When tetragonal AuCuHgGeS4 (space group I-4, No. 82) (lattice fixed to that of AuCuHgSiS4) is calculated with hybrid DFT (HSE06), the calculated bandgap is 0.8 eV. We ran DFT (r2SCAN) on tetragonal ordered TaW0.5Mo1.5 (space group P4/mmm, No. 123) and found that its mean atomic volume is 16 Å³/atom. We ran DFT (PBEsol) on monoclinic ordered LiGaSe1.5Te0.5 (space group C2, No. 5) and found that its harmonic mean of the directional hole effective masses is 0.402 mₑ, its Voigt–Reuss–Hill shear modulus is 15.95 GPa, its Hill Young's modulus E_H is 41.67 GPa, its Hill-averaged Poisson ratio is 0.306 and its speed of sound (longitudinal, polycrystalline) is 3.603 km/s. When monoclinic Pb2Sn2HgS5 (space group Cm, No. 8) (biaxially strained by -0.75% in the (010) plane) is calculated with hybrid DFT (HSE06), the maximum first-shell S–neighbour separation r_max is 3.137 angstrom and the strain perpendicular to the (010) plane is 0.488 %. We ran SevenNet-0 (machine-learned potential) on rhombohedral NiZrF6 (space group R-3, No. 148) and found that its frequency of the lowest Γ-point optical mode (negative values denote imaginary frequencies) is 25.68 1/cm. When monoclinic Be3ZnSe3Te (space group Pm, No. 6) is calculated with HISS, the electron effective mass m* is 0.39 mₑ. When monoclinic BaSrBiSbO6 (space group Cm, No. 8) is calculated with DFT (PBEsol), the harmonic mean of the directional hole effective masses is 0.987 mₑ and the largest normal-mode wavenumber at the simulation cell's Brillouin-zone center is 650.6 1/cm. We ran DFT (r2SCAN) on orthorhombic PbSiO4 (space group C2221, No. 20) and found that its frequency of the lowest Γ-point optical mode (negative values denote imaginary frequencies) is 36.32 1/cm. When SnSi4C (space group Imm2) (at 12 GPa) is calculated with PET-OMat-S (machine-learned potential) (remark: without LO-TO splitting), the top zone-centre optical mode is 630 1/cm. We ran DFT (LDA) on rock salt indium nitride (space group Fm-3m, No. 225) and found that its largest normal-mode wavenumber at the simulation cell's Brillouin-zone center is 491.3 1/cm. Experimentally, Cu2ZnSnSe4 (tetragonal, I-4) has a band gap of 1.0 eV. When Cu2ZnSnSe4 (space group I-42m) is calculated with HISS, the calculated direct gap E_g,dir is 1.206 eV. We ran SOGGA on MgAl2Se4 (space group I-4) and found that its Debye temperature from elastic constants is 251.2 K. We ran rVV10 on trigonal V2MoS5Te (space group P3m1, No. 156) and found that its ρ is 4.644 g cm⁻³, its mean nearest-neighbor separation is 2.438 angstrom, its lattice parameter a is 3.279 angstrom, its lattice parameter c is 18.65 angstrom and its average of the 6 shortest interatomic distances from the V site is 2.466 angstrom. We ran PBEsol on HSE06 bands with spin–orbit coupling on rhombohedral ZnAlPS (space group R3m, No. 160) (biaxially strained by +1% in the (10-10) plane) and found that its electron mobility averaged over all directions at room temperature is 196.8 cm²/(V s), its directionally averaged electron mobility in the plane of the applied strain at room temperature is 211.5 cm²/(V s), its out-of-plane electron mobility at room temperature under in-plane strain is 167.3 cm²/(V s), its 300 K hole mobility μ_p, avg. over crystal directions is 86.14 cm²/(V s), its hole mobility at room temperature averaged over directions in the strained plane is 42.68 cm²/(V s) and its p-type carrier mobility at room temperature, perpendicular to the plane of applied strain is 173.1 cm²/(V s). We ran PET-OMat-S (machine-learned potential) on BaMg2O3 (space group Immm) (-0.8% biaxial strain in the (100) plane) and found that its mean atomic volume is 14 Å³/atom. We ran MS-PBEl on chalcopyrite CuBSe2 (space group I-42d, No. 122) (uniaxially strained by -3% along [110]) and found that its energy relative to the unstrained structure is 7.877 meV per atom and its longitudinal stress in uniaxial tension (+) or compression (−) is -4.707 GPa. When tetragonal Mo2IrRu5Al4 (space group I4/mmm, No. 139) is calculated with DFT (PBEsol), the average DOS within approximately ±0.4 eV of the Fermi level is 0.479 states/eV per atom, the Voigt–Reuss–Hill shear modulus is 128.1 GPa, the Hill Young's modulus E_H is 328.7 GPa, the largest normal-mode wavenumber at the simulation cell's Brillouin-zone center is 392.3 1/cm, the mixing energy relative to MoIr3Al2 and MoRu3Al2 in the P4/mmm structure is -23.28 meV per atom and the Hill-averaged Poisson ratio is 0.282. When tetragonal TiVC (space group I41md, No. 109) is calculated with DFT (PBEsol), the frequency of the lowest Γ-point optical mode (negative values denote imaginary frequencies) is 206.6 1/cm, the ab-plane electron-phonon resistivity at room temperature is 43.50 uOhm cm, the 300 K lattice-scattering resistivity along c is 131.4 uOhm cm, the e-ph coupling constant is 0.346 and the electronic mean free path at room temperature is 3.057 nm. As measured, PbMoO4 (I41/a) has a thermal conductivity of 1.5 W/(m K) (same along a and c), a thermal conductivity of 1.5 W/(m K) (295 K, quoted from Pinnow et al.) and a thermal conductivity of 1.5 W/(m K) (along c). When scheelite-type lead molybdate is calculated with PET-OMAD-S (machine-learned potential), the κ_l,avg (300 K) is 1.268 W/m·K, the lattice contribution to the thermal conductivity normal to the c axis at room temperature is 1.337 W/m·K, the lattice thermal conductivity κ_L along c at room temperature is 1.129 W/m·K and the average lattice thermal conductivity of the isotopically pure crystal at room temperature is 1.271 W/m·K. We ran PET-OMat-S (machine-learned potential) on tetragonal Cr2Ga (space group I4/mmm, No. 139) and found that its Voigt–Reuss–Hill shear modulus is 86.38 GPa, its Hill Young's modulus E_H is 212.6 GPa, its elastic constant C11 is 230.5 GPa, its elastic constant C12 is 88.49 GPa, its elastic constant C13 is 87.33 GPa and its elastic constant C33 is 198.1 GPa. As measured, ZnIn2S4 (R3m) has a volume of 22.65 Å³/atom (diffraction). We ran r2SCAN+D3(BJ)-ATM on 3R-zinc indium sulfide and found that its mean atomic volume is 23 Å³/atom. We ran DFT (LDA) on triclinic ordered Ca3Al0.5Ga1.5As4 (space group P1, No. 1) and found that its mean atomic volume is 23 Å³/atom. We ran PET-OMAD-S (machine-learned potential) on trigonal AlB5N6 (space group P3m1, No. 156) (biaxially strained by +2.25% in the (0001) plane) and found that its energy relative to the unstrained structure is 16.72 meV per atom and its average in-plane stress (σ_xx + σ_yy)/2 (tensile > 0) is 17.18 GPa. When triclinic CuGeF6 (space group P-1, No. 2) (under biaxial strain of -1.5% in the (001) plane, other dimensions fixed) is calculated with hybrid DFT (HSE06) (remark: without LO-TO splitting), the top zone-centre optical mode is 675 1/cm.